Computed values

PBEsol run on ErCo3B2 in P6/mmm finished: lattice parameter a = 4.948 Å, unit-cell parameter c = 2.943 Å, crystal density = 9.730 g/cm³, average nearest-neighbor distance ⟨dNN⟩ = 2.185 Å; vs experiment: a = 5.005 Å (298 K)
r2SCAN run on Ti2CuAl in Cmmm finished: lattice parameter a = 5.399 Å, lattice parameter b = 7.721 Å, unit-cell parameter c = 2.894 Å, crystal density = 5.129 g/cm³, average nearest-neighbor distance ⟨dNN⟩ = 2.699 Å, distance from titanium to the closest atom in its first coordination shell = 2.699 Å
PBEsol run on hexagonal-diamond Ge in P63/mmc, +1% uniaxial strain along [11-20] finished: lattice parameter a = 4.009 Å, unit-cell parameter c = 6.596 Å, crystal density = 5.222 g/cm³, average nearest-neighbor distance ⟨dNN⟩ = 2.459 Å, distance from germanium to the closest atom in its first coordination shell = 2.459 Å, longest Ge bond length in the first coordination shell = 2.474 Å; vs experiment: Ge (P63/mmc): a = 3.986, c = 6.577 Å (nanostructure, synchrotron X-ray diffraction); unstrained Ge (diamond, Fd-3m): density 5.3 g/cm³ (300 K)
PBE run on MgZnO₂ in C2/m, #12 finished: lattice parameter a = 10.08 Å, lattice parameter b = 3.039 Å, unit-cell parameter c = 5.251 Å, crystal density = 5.104 g/cm³, average nearest-neighbor distance ⟨dNN⟩ = 2.134 Å, cell angle beta (conventional cell) = 100.1 °
r2SCAN+rVV10 run on Al2B4N5P in Cm finished: lattice parameter a = 12.49 Å, lattice parameter b = 2.723 Å, unit-cell parameter c = 8.985 Å, crystal density = 2.687 g/cm³, average nearest-neighbor distance ⟨dNN⟩ = 1.560 Å, cell angle beta (conventional cell) = 126.7 °
PBEsol run on Pd2AgBi in Fm-3m finished: lattice parameter a = 6.560 Å, crystal density = 12.46 g/cm³, average nearest-neighbor distance ⟨dNN⟩ = 2.841 Å
PBEsol run on Ga5AlAs6 in P3m1, -1.2% biaxial strain in the (0001) plane finished: lattice parameter a = 3.959 Å, unit-cell parameter c = 19.72 Å, crystal density = 5.120 g/cm³, average nearest-neighbor distance ⟨dNN⟩ = 2.434 Å, distance from arsenic to the closest atom in its first coordination shell = 2.433 Å, longest As bond length in the first coordination shell = 2.457 Å
PBEsol run on CoSe in P6₃/mmc, #194, -3.6% uniaxial strain along [0001] finished: lattice parameter a = 3.589 Å, unit-cell parameter c = 4.919 Å, crystal density = 8.344 g/cm³, average nearest-neighbor distance ⟨dNN⟩ = 2.410 Å, distance from cobalt to the closest atom in its first coordination shell = 2.410 Å, longest Co bond length in the first coordination shell = 2.460 Å; vs experiment: unstrained CoSe (NiAs type, P63/mmc): density 7.65 g/cm³; unstrained CoSe (freboldite, P63/mmc): a = 3.61, c = 5.28 Å
PBE run on Ge₃Si₃N₈ in R3, #146, -3.6% biaxial strain in the (0001) plane finished: lattice parameter a = 9.097 Å, unit-cell parameter c = 5.907 Å, crystal density = 4.874 g/cm³, average nearest-neighbor distance ⟨dNN⟩ = 1.744 Å, distance from silicon to the closest atom in its first coordination shell = 1.720 Å, longest Si bond length in the first coordination shell = 1.757 Å
PBEsol run on BaCaHfSnO₆ in F4̄3m, #216 finished: lattice parameter a = 8.188 Å, crystal density = 6.904 g/cm³, average nearest-neighbor distance ⟨dNN⟩ = 2.216 Å
PBEsol run on La2PbS4 in I-42d, -2.4% biaxial strain in the (110) plane finished: lattice parameter a = 8.706 Å, unit-cell parameter c = 8.437 Å, crystal density = 6.378 g/cm³, average nearest-neighbor distance ⟨dNN⟩ = 2.858 Å, distance from lanthanum to the closest atom in its first coordination shell = 2.831 Å, longest La bond length in the first coordination shell = 3.255 Å
PBE+D3(BJ) run on PtSeTe in P3m1, #156, at 1 GPa finished: lattice parameter a = 3.915 Å, unit-cell parameter c = 4.857 Å, crystal density = 10.35 g/cm³, average nearest-neighbor distance ⟨dNN⟩ = 2.605 Å, distance from selenium to the closest atom in its first coordination shell = 2.582 Å, longest Se bond length in the first coordination shell = 2.582 Å